{"compound": "CsH", "space_group": "Cmcm", "method": "DFT (r2SCAN)", "net spin moment [μ_B/atom]": 0.00}
{"compound": "Al2CaHg2", "space_group": "I4/mmm", "method": "DFT (r2SCAN)", "formation energy per atom [eV atom⁻¹]": -0.32}
{"compound": "silver orthovanadate", "space_group": "R3m", "method": "DFT (r2SCAN)", "calculated energy gap [eV]": 1.19}
{"compound": "CdB2O4", "space_group": "C2/c", "method": "DFT (r2SCAN)", "mass density [g/cm3]": 4.44, "ΔE vs. competing phases [meV atom⁻¹]": 36, "crystal binding energy relative to isolated atoms [eV atom⁻¹]": 5.77}
{"compound": "MnP-type PtGe", "space_group": "Pnma", "method": "DFT (r2SCAN)", "mean atomic volume [Å³/atom]": 16.4, "experiment": "volume = 16.08 Å³/atom (diffraction)"}
{"compound": "BaMnRuP2", "space_group": "Cmme", "method": "DFT (r2SCAN)", "formation energy per atom [eV atom⁻¹]": -0.95}
{"compound": "Bi2Rh3Tl4", "space_group": "I4/mcm", "method": "DFT (r2SCAN)", "formation energy per atom [eV atom⁻¹]": -0.04}
{"compound": "F7KPdRu", "space_group": "C2/c", "method": "DFT (r2SCAN)", "mass density [g/cm3]": 3.84, "ΔE vs. competing phases [meV atom⁻¹]": 53, "crystal binding energy relative to isolated atoms [eV atom⁻¹]": 3.81}
{"compound": "Cu2Ga3Mn3Ni8", "space_group": "P4/mmm", "method": "DFT (r2SCAN)", "mean atomic volume [Å³/atom]": 11.7}
{"compound": "Ba3CuO5Sr", "space_group": "Imm2", "method": "DFT (r2SCAN)", "calculated min. direct gap [eV]": 1.11}
{"compound": "Ce2Co3Si", "space_group": "R-3m", "method": "DFT (PBE)", "K_0 [GPa]": 136}
{"compound": "cobalt tetrafluoride", "space_group": "P21/c", "method": "DFT (r2SCAN)", "mass density [g/cm3]": 3.68, "ΔE vs. competing phases [meV atom⁻¹]": -50, "crystal binding energy relative to isolated atoms [eV atom⁻¹]": 3.46}
{"compound": "AgCl3Cs2", "space_group": "P63/mmc", "method": "r²SCAN+rVV10", "calculated min. direct gap [eV]": 4.04}
{"compound": "Bi2FLuO4", "space_group": "I-4m2", "method": "hybrid DFT (HSE06)", "mean atomic volume [Å³/atom]": 16.2}
{"compound": "stannite-type CuGaSe4Zn2", "method": "r²SCANh", "formation energy per atom [eV atom⁻¹]": -0.77}
{"compound": "Ra2BaTeO6", "space_group": "Pc", "method": "DFT (r2SCAN)", "mean atomic volume [Å³/atom]": 17.9}
{"compound": "Li3FeSiO5", "space_group": "C2", "method": "r²SCAN+U", "net spin moment [μ_B/atom]": 0.00}
{"compound": "Ag3F2", "space_group": "C2/m", "method": "PBEsol, quasi-harmonic to first order", "PBEsol coefficient of linear thermal expansion (CLTE) at 300 K, averaged over the three axes [ppm/K]": 16.0, "mean linear CTE (300–1000 K, PBEsol) [ppm/K]": 16.9, "Grüneisen γ (PBEsol, 300 K)": 1.33}
{"compound": "Li2FeInO4", "space_group": "I-4m2", "method": "r²SCAN with spin-orbit coupling in second variation", "r2SCAN m_orb at the site with the largest local moment [μ_B]": 0.017}
{"compound": "AlLi5S4", "space_group": "P21/m", "method": "DFT (r2SCAN)", "mean atomic volume [Å³/atom]": 16.6}
{"compound": "Ti3Pt5", "space_group": "Ibam", "method": "DFT (PBE)", "mass density [g/cm3]": 14.83, "ΔE vs. competing phases [meV atom⁻¹]": -33, "crystal binding energy relative to isolated atoms [eV atom⁻¹]": 6.39, "DOS(E_F) [per eV per atom]": 0.62}
{"compound": "Be3CoIr3", "space_group": "R-3", "method": "DFT (r2SCAN)", "max. atomic moment [μ_B]": 2.29, "saturation magnetization [T]": 0.36, "unsigned degree of spin polarisation at E_F [%]": 20, "E(lowest non-FM order) − E(FM) [meV per magnetic atom]": 4}
{"compound": "B2EuIr2", "space_group": "Fddd", "method": "DFT (r2SCAN)", "modulus of rigidity [GPa]": 68, "Young's modulus (Y) [GPa]": 182}
{"compound": "BNiO3", "space_group": "R-3", "system": "compare: mixture", "method": "PBE against the same mixture", "PBE decomposition energy E_d (compound minus competing-phase mixture) [meV atom⁻¹]": 66}
{"compound": "Co2Li2O11P3", "space_group": "P1", "method": "the learned potential PET-OMATPES, at its own relaxed structure and not DFT's", "V_0 (MLIP-relaxed structure) [Å³/atom]": 11.92, "E_f (MLIP energies, MLIP-relaxed geometries) [eV atom⁻¹]": -2.139, "MLIP energy above competing phases (MLIP-relaxed structures) [meV atom⁻¹]": 30}
{"compound": "silver(II) oxide", "space_group": "P42/mmc", "method": "hybrid DFT (HSE06)", "formation energy per atom [eV atom⁻¹]": 0.19, "experiment": "AgO (P21/c): formation enthalpy = -12 kJ/mol, or -0.063 eV per atom (at 298 K)"}
{"compound": "infinite-layer FeO2Sr", "space_group": "P4/mmm", "system": "gap: own, wavelength: 589, thickness: 500", "method": "r²SCAN+U with independent particles and r²SCAN+U's gap, where absorption reaches 1 per μm", "remark": "by direct transitions alone, 0.71 eV above the indirect gap", "photon energy at which the absorption coefficient reaches 1 μm⁻¹ [eV]": 1.83}
{"compound": "Br5Pt2Rb", "space_group": "C2/c", "method": "r²SCAN+rVV10", "mass density [g/cm3]": 6.19, "ΔE vs. competing phases [meV atom⁻¹]": 145, "crystal binding energy relative to isolated atoms [eV atom⁻¹]": 3.20}
{"compound": "Ag2Al7Gd3", "space_group": "R-3m", "method": "DFT (r2SCAN)", "net spin moment [μ_B/atom]": 1.85}
{"compound": "F4H2OP2", "space_group": "P-1", "method": "r²SCAN+rVV10", "mean atomic volume [Å³/atom]": 13.6}
{"compound": "IrS2", "space_group": "Pa-3", "method": "DFT (r2SCAN)", "mean atomic volume [Å³/atom]": 15.6, "experiment": "IrS2 (Pnma): volume = 16.54 Å³/atom (diffraction)"}
{"compound": "LiZrGe", "space_group": "P4/nmm", "method": "DFT (r2SCAN)", "mean atomic volume [Å³/atom]": 17.6}